Computed values

MACE-MPA-0+D3(BJ) (machine-learned potential) predicts that BeSnAs2 (No. 160) has an elastic modulus C44 of 24.04 GPa, a Poisson's ratio νH in the Hill approximation of 0.310, a polycrystalline longitudinal elastic wave velocity vl of 4.624 km/s, a transverse wave speed cT in a polycrystalline solid of 2.425 km/s and a θD from elastic constants of 287.7 K. LDA gives In_Al (4-fold site) in Al2NP (No. 160) (on 1 of 14 sublattice sites) (remark: doubtful: it includes the strain energy of another functional's geometry) an energy of substitution of 2.22 eV. r²SCAN gives AgGa4 (No. 68) an average DOS within approximately ±0.4 eV of the Fermi level of 0.329 states/eV per atom. r²SCAN predicts that N_O (next to 1 Hf and 2 W) in HfW2TiO8 (No. 65) (on 1 of 16 sublattice sites) (remark: doubtful: the average over energy may be far from the value at the Fermi level itself, and can even change the other way) has an average DOS within approximately ±0.4 eV of the Fermi level of 0.367 states/eV per atom. PBE predicts that a (001)-oriented NaSb surface (No. 14) (d_slab = 16.7 Å) has a theoretical electronic band gap of 0.67 eV. In experiments on bulk NaSb (P21/c), the band gap is 0.82 eV. r²SCAN gives MgZn2Cd3O6 (No. 156) a conduction-band effective mass of 0.15 m_e. r2SCAN+D3(BJ) gives TiSnTaS6 (R3) a volume of 21.2 A^3/atom. PBE predicts that neutral V_Se in PdSeS (No. 14) (relative to the pure elements, supercell of 24 atoms) (remark: doubtful: it relaxed to a cell whose proportions differ from the given one's by over 8%) has an E_f of 1.60 eV. HSE06@PBE predicts that a two-dimensional structure of orthorhombic germanium monoselenide (2 ML) has an electron affinity of 3.37 eV. In experiments on GeSe (Pnma), the electron affinity is 4.27 eV (ionisation energy less the band gap). r²SCAN gives In4AlAs2Sb3 (No. 8) a theoretical E_gap (HOMO-LUMO) of 0.000 eV. LDA gives In4AlP2As3 (No. 8) (remark: doubtful: the gap is so narrow that the bands may be inverted) a hole eff. mass (directional harmonic avg.) of 0.068 m_e. r2SCAN+D4 predicts that the (11-20) surface of HgZnTe2 (R3m) (8.9 Å film) has an electron affinity of 3.90 eV. r²SCAN predicts that PtCu5 (No. 65) has a volume of 12.2 A^3/atom. MACE-MPA-0 (machine-learned potential) gives a neutral O vacancy (next to 1 Si) in Zr2GeSiO8 (I-4) (24-atom cell, from the pure elements) an E_f of 5.59 eV. PET-MAD-S 1.6 (machine-learned potential) predicts that Pb5S4Se (C2/m) has a ΔEf of -0.70 eV per atom. MACE-MPA-0+D3(BJ) (machine-learned potential) predicts that silver(I) selenide (No. 19) has a ΔEf of -0.08 eV per atom. In experiments on Ag2Se (P212121), the formation enthalpy is -42.73 kJ/mol, or -0.1476 eV/atom (α (naumannite), solid-state EMF cell). LDA gives Se_Te (site 5 of 5) in Mg2Cd3Te5 (No. 1) (on 1 of 15 sublattice sites) a theoretical largest eigenvalue gap in the neighborhood of the Fermi level of 0.845 eV and a theoretical E_gap (HOMO-LUMO) of 0.845 eV. When Cd0.6Mg0.4Te (alloy, F-43m) is measured, the band gap is 2.35 eV (film, 5 K). PBEsol gives a (0001)-oriented rhombohedral antimony surface (No. 166) (d_slab = 11.0 Å) a work function of 4.45 eV. In experiments on Sb (R-3m), the work function is 4.55 eV (polycrystal, preferred literature value). SCAN gives LiZnP (F-43m) a volume of 15.4 A^3/atom. When LiZnP (F-43m) is measured, the volume is 16.08 Å³/atom (diffraction). GW (G0W0 from PBE) gives Ge2SeS (Pmc21) a theoretical electronic band gap of 1.20 eV. When Ge2SeS (alloy, Pnma) is measured, the band gap is 1.28 eV (optical absorption). PBEsol gives a (0001)-oriented C40 tantalum digermanide surface (d_slab = 4.5 Å) a work function of 4.43 eV. LDA predicts that a (11-20)-oriented α-lithium gallium oxide surface (d_slab = 4.3 Å) has an electron affinity of 3.70 eV. MACE-MPA-0+D3(BJ) (machine-learned potential) gives Zn2InGaAl2O8 (No. 12) a ΔEf of -2.30 eV per atom. rev-vdW-DF2 predicts that a sheet of PdNb2S6 (C2/m) (1 layer) has a cleavage energy of 0.38 J m⁻². PBEsol gives the (010) surface of PtNiSi2 (Pmc21) (11.6 Å film) an average DOS within approximately ±0.2 eV of the Fermi level of 0.501 states/eV per atom. PBEsol predicts that a (010)-oriented PbBi surface (No. 11) (d_slab = 13.4 Å) has a specific surface energy of 0.41 J m⁻². r²SCAN predicts that fcc palladium has an average DOS within approximately ±0.2 eV of the Fermi level of 1.982 states/eV per atom and an average band velocity magnitude at EF of 3.019 10⁵ m/s. optB88-vdW predicts that Sn2SSe3 (No. 7) has a theoretical Eg (direct) of 0.895 eV. rSCAN gives neutral V_Ta in TiTaAl6 (No. 65) (supercell size: 32 atoms) an average DOS within approximately ±0.4 eV of the Fermi level of 0.308 states/eV per atom. PBE predicts that a (11-20)-oriented bismuth antimonide surface (No. 160) (d_slab = 6.7 Å) has a theoretical Eg (direct) of 0.330 eV. rev-vdW-DF2 predicts that a sheet of GeSb2Se2Te2 (R3m) (2 layers) (remark: doubtful) has a work function of 5.91 eV. optB88-vdW gives Co_Ni (site 2 of 5) in MnFe3Ni12 (No. 123) (8.33% Co doping) an average DOS within approximately ±0.4 eV of the Fermi level of 0.959 states/eV per atom, a spin polarization P close to the Fermi level of -33.93 %, a total spin magnetic moment of the cell of 19.18 Bohr magnetons and a maximum site-projected spin moment of 2.959 Bohr magnetons.